{"formula": "delta-caesium lead triiodide", "xc": "PBEsol", "mass per unit volume [g/cm3]": 5.462, "average nearest-neighbor distance [angstrom]": 3.294, "cell length a [angstrom]": 10.43, "cell length b [angstrom]": 4.763, "lattice constant c [angstrom]": 17.65, "smallest separation between any lead atom and another atom [angstrom]": 3.080, "measured": "a = 10.45, b = 4.796, c = 17.76 Å (295 K, diffraction, on the paper's own axes)"}
{"formula": "orthorhombic PdB (palladium boride)", "sg": "Pnma", "xc": "r²SCAN", "mass per unit volume [g/cm3]": 9.083, "average nearest-neighbor distance [angstrom]": 1.976, "cell length a [angstrom]": 6.491, "cell length b [angstrom]": 3.177, "lattice constant c [angstrom]": 4.157, "Pd-site bond length averaged over the 7 nearest neighbours [angstrom]": 2.450}
{"formula": "GaAs", "sg": "P63/mmc", "xc": "rev-vdW-DF2", "mass per unit volume [g/cm3]": 4.430, "average nearest-neighbor distance [angstrom]": 2.365, "cell length a [angstrom]": 4.097, "Ga-site bond length averaged over the 3 nearest neighbours [angstrom]": 2.365, "measured": "GaAs (zincblende, F-43m): density = 5.317 g/cm³ (300 K)"}
{"formula": "tetragonal Ca3Zr3In2C2 (calcium zirconium indium carbide)", "sg": "P-4m2", "xc": "r²SCAN", "mass per unit volume [g/cm3]": 4.995, "average nearest-neighbor distance [angstrom]": 2.536, "cell length a [angstrom]": 4.734, "lattice constant c [angstrom]": 9.607, "Ca-site bond length averaged over the 2 nearest neighbours [angstrom]": 2.453}
{"formula": "BaSrZr2O6", "sg": "Imm2", "xc": "PBEsol", "mass per unit volume [g/cm3]": 5.897, "average nearest-neighbor distance [angstrom]": 2.190, "cell length a [angstrom]": 5.858, "cell length b [angstrom]": 8.236, "lattice constant c [angstrom]": 5.876, "Zr-site bond length averaged over the 6 nearest neighbours [angstrom]": 2.095}
{"formula": "rhombohedral Mg4SnSe4Te", "sg": "R3m", "xc": "rev-vdW-DF2", "mass per unit volume [g/cm3]": 4.763, "average nearest-neighbor distance [angstrom]": 2.797, "cell length a [angstrom]": 3.998, "lattice constant c [angstrom]": 49.83, "Mg-site bond length averaged over the 3 nearest neighbours [angstrom]": 2.754}
{"formula": "YMg2", "sg": "Fd-3m", "xc": "PBEsol", "mass per unit volume [g/cm3]": 3.007, "average nearest-neighbor distance [angstrom]": 3.167, "cell length a [angstrom]": 8.469, "Y-site bond length averaged over the 16 nearest neighbours [angstrom]": 3.550}
{"formula": "orthorhombic GaAlAs2 (gallium aluminum arsenide)", "sg": "Pmn2_1", "xc": "PBEsol", "mass per unit volume [g/cm3]": 4.485, "average nearest-neighbor distance [angstrom]": 2.453, "cell length a [angstrom]": 4.001, "cell length b [angstrom]": 6.927, "lattice constant c [angstrom]": 6.586, "As-site bond length averaged over the 4 nearest neighbours [angstrom]": 2.456}
{"formula": "monoclinic TaNbN2 (tantalum niobium nitride)", "sg": "C2", "xc": "PBE", "mass per unit volume [g/cm3]": 11.46, "average nearest-neighbor distance [angstrom]": 2.229, "cell length a [angstrom]": 5.913, "cell length b [angstrom]": 10.24, "lattice constant c [angstrom]": 6.494, "β angle of the conventional unit cell [deg]": 117.1}
{"formula": "trigonal In2NAs", "sg": "P3m1", "xc": "PBEsol", "mass per unit volume [g/cm3]": 6.217, "average nearest-neighbor distance [angstrom]": 2.290, "cell length a [angstrom]": 3.865, "lattice constant c [angstrom]": 6.577, "mean distance between the In site and its first-shell neighbors [angstrom]": 2.262}
{"formula": "cubic AlGa3P4 (aluminum gallium phosphide)", "sg": "P-43m", "case": "biaxially strained by +1.5% in the (001) plane", "xc": "PBEsol", "mass per unit volume [g/cm3]": 3.645, "average nearest-neighbor distance [angstrom]": 2.370, "minimum first-shell coordination distance d_min of P [angstrom]": 2.369, "longest P–X distance (X = first-shell neighbor) [angstrom]": 2.373, "perpendicular strain ε⊥ along the (001) normal [%]": -1.411}
{"formula": "fluorite-type SnO2", "sg": "Fm-3m", "xc": "PBEsol", "mass per unit volume [g/cm3]": 7.663, "average nearest-neighbor distance [angstrom]": 2.197, "cell length a [angstrom]": 5.074, "Sn-site bond length averaged over the 8 nearest neighbours [angstrom]": 2.197, "measured": "SnO2 (rutile, P42/mnm): density = 6.85 g/cm³"}
{"formula": "orthorhombic titanium orthosilicate", "sg": "Fmmm", "xc": "PBE", "mass per unit volume [g/cm3]": 1.804, "average nearest-neighbor distance [angstrom]": 1.688, "cell length a [angstrom]": 5.489, "cell length b [angstrom]": 13.22, "lattice constant c [angstrom]": 14.20, "Ti-site bond length averaged over the 4 nearest neighbours [angstrom]": 1.808}
{"formula": "rhombohedral Hf4CN3", "sg": "R-3m", "xc": "r²SCAN", "mass per unit volume [g/cm3]": 13.59, "average nearest-neighbor distance [angstrom]": 2.259, "cell length a [angstrom]": 3.213, "lattice constant c [angstrom]": 31.48, "smallest separation between any hafnium atom and another atom [angstrom]": 2.257}
{"formula": "trigonal ZrSiGe2", "sg": "P3m1", "xc": "PBEsol", "mass per unit volume [g/cm3]": 4.444, "average nearest-neighbor distance [angstrom]": 2.464, "cell length a [angstrom]": 4.001, "lattice constant c [angstrom]": 14.26, "Zr-site bond length averaged over the 4 nearest neighbours [angstrom]": 2.628}
{"formula": "tetragonal BaPbRu2O6 (barium lead ruthenium oxide)", "sg": "I-42m", "xc": "PBE", "mass per unit volume [g/cm3]": 8.209, "average nearest-neighbor distance [angstrom]": 2.152, "cell length a [angstrom]": 5.663, "lattice constant c [angstrom]": 8.108, "Ba-site bond length averaged over the 8 nearest neighbours [angstrom]": 2.783}
{"formula": "rhombohedral TaNbC2 (tantalum niobium carbide)", "sg": "R-3m", "xc": "PBE", "mass per unit volume [g/cm3]": 11.01, "average nearest-neighbor distance [angstrom]": 2.235, "cell length a [angstrom]": 3.166, "lattice constant c [angstrom]": 15.53, "Ta-site bond length averaged over the 6 nearest neighbours [angstrom]": 2.231}
{"formula": "orthorhombic VTaO4 (vanadium tantalum oxide)", "sg": "Pnc2", "xc": "PBEsol", "mass per unit volume [g/cm3]": 7.632, "average nearest-neighbor distance [angstrom]": 1.951, "cell length a [angstrom]": 5.007, "cell length b [angstrom]": 4.608, "lattice constant c [angstrom]": 5.580, "V-site bond length averaged over the 6 nearest neighbours [angstrom]": 1.998}
{"formula": "hexagonal In2CO", "sg": "P-6m2", "xc": "PBE", "mass per unit volume [g/cm3]": 6.706, "average nearest-neighbor distance [angstrom]": 2.261, "cell length a [angstrom]": 3.917, "lattice constant c [angstrom]": 4.802, "In-site bond length averaged over the 5 nearest neighbours [angstrom]": 2.317}
{"formula": "zinc-blende gallium(III) antimonide", "xc": "PBE", "mass per unit volume [g/cm3]": 5.319, "average nearest-neighbor distance [angstrom]": 2.688, "cell length a [angstrom]": 6.207, "Sb-site bond length averaged over the 4 nearest neighbours [angstrom]": 2.688, "measured": "density = 5.62 g/cm³ (zincblende), a = 6.095 Å (zincblende, 77 K)"}
{"formula": "monoclinic GeSn2N4", "sg": "Pm", "xc": "PBEsol", "mass per unit volume [g/cm3]": 5.855, "average nearest-neighbor distance [angstrom]": 1.939, "cell length a [angstrom]": 8.455, "cell length b [angstrom]": 3.305, "lattice constant c [angstrom]": 8.482, "β angle of the conventional unit cell [deg]": 118.8}
{"formula": "LiMg2Pt", "sg": "Fm-3m", "case": "-0.5% biaxial strain in the (001) plane", "xc": "PBEsol", "mass per unit volume [g/cm3]": 6.474, "average nearest-neighbor distance [angstrom]": 2.754, "minimum first-shell coordination distance d_min of Pt [angstrom]": 2.754, "longest Pt–X distance (X = first-shell neighbor) [angstrom]": 2.754, "perpendicular strain ε⊥ along the (001) normal [%]": 0.693}
{"formula": "γ-TiCu", "sg": "P4/nmm", "xc": "PBE", "mass per unit volume [g/cm3]": 6.412, "average nearest-neighbor distance [angstrom]": 2.605, "cell length a [angstrom]": 3.124, "lattice constant c [angstrom]": 5.915, "smallest separation between any copper atom and another atom [angstrom]": 2.568, "measured": "a = 3.12, c = 5.92 Å (B11); TiCu (amorphous): density = 6.25 g/cm³"}
{"formula": "orthorhombic In2B2N3As", "sg": "Pmm2", "xc": "rVV10", "mass per unit volume [g/cm3]": 4.409, "average nearest-neighbor distance [angstrom]": 1.852, "cell length a [angstrom]": 3.453, "lattice constant c [angstrom]": 5.763, "In-site bond length averaged over the 3 nearest neighbours [angstrom]": 1.958}